According to SCAN, a Sr-for-Na substitution (Sr(Na)) in NaBC in P63/mmc, no. 194 (7.14% Sr substitution) has a calculated widest gap near the Fermi level of 0.965 eV and a calculated gap between filled and empty levels of 0.000 eV.
According to DFT (PBEsol), a neutral Au vacancy (site 4 of 5) in Au12Ag3Cu in P4/mmm (32-atom cell) has a density of states within about 0.4 eV of the Fermi level of 0.296 states/eV per atom.
According to hybrid DFT (HSE06), TaGaO4 in I41md, no. 109 has a lattice constant a of 6.559 Å, a lattice constant c of 6.046 Å, a density of 8.035 g/cm³, a mean distance to the nearest neighbour of 1.949 Å and a shortest distance between two atoms of 1.922 Å.
According to AM05, neutral antisite Sb on the P sublattice (Sb(P)) (site 6 of 7) in In8P7Sb in R3m, no. 160 (pure-element reservoirs, 48-atom supercell) (remark: doubtful: it includes the strain energy of another functional's geometry) has a formation energy of 0.39 eV.
According to DFT (LDA), CaPb4S5 in Immm has a bulk modulus of 65 GPa.
According to PET-MAD-S 1.6 (machine-learned potential), the Sn2ZrHfS8(100) surface in I-4m2, no. 119 (12.5 Å thick) has a surface energy of 0.30 J/m².
According to DFT (r2SCAN), a Tl-for-In substitution (Tl(In)) in Ga2InY5 in Fmmm, no. 69 (substitution level 1/4) has a density of states within about 0.4 eV of the Fermi level of 0.825 states/eV per atom.
According to hybrid DFT (HSE06), stannite Cu2CdGeSe4 in I-42m (remark: doubtful) has a calculated widest gap near the Fermi level of 0.922 eV. As measured, it has a band gap of 1.29 eV (300 K).
At the hybrid DFT (HSE06) level, a Br-for-Se substitution (Br(Se)) in Zn4S3Se in P63mc, no. 186 (substitution level 1/6) (remark: doubtful: it includes the strain energy of another functional's geometry) shows a substitution energy of 2.12 eV.
According to DFT (r2SCAN), the Al2Au2Sr(100) surface in P4/nmm, no. 129 (8.9 Å thick) has a mean distance to the nearest neighbour of 2.714 Å, a distance between the film's outermost nuclei of 7.146 Å and a shortest distance between two atoms of 2.547 Å.
According to DFT (r2SCAN), a Se-for-S substitution (Se(S)) (site 1 of 2) in Bi2S3O12 in C2/c, no. 15 (substitution level 1/6) has a lattice constant a of 17.66 Å, a lattice constant b of 6.813 Å, a lattice constant c of 8.391 Å, a mean distance from the doped site to its 4 nearest neighbours of 1.648 Å and a change in volume per atom of 1.995 %.
At the r2SCAN+D3(BJ) level, Pd3Sn2S2 in I213 shows a density of states within about 0.4 eV of the Fermi level of 0.329 states/eV per atom.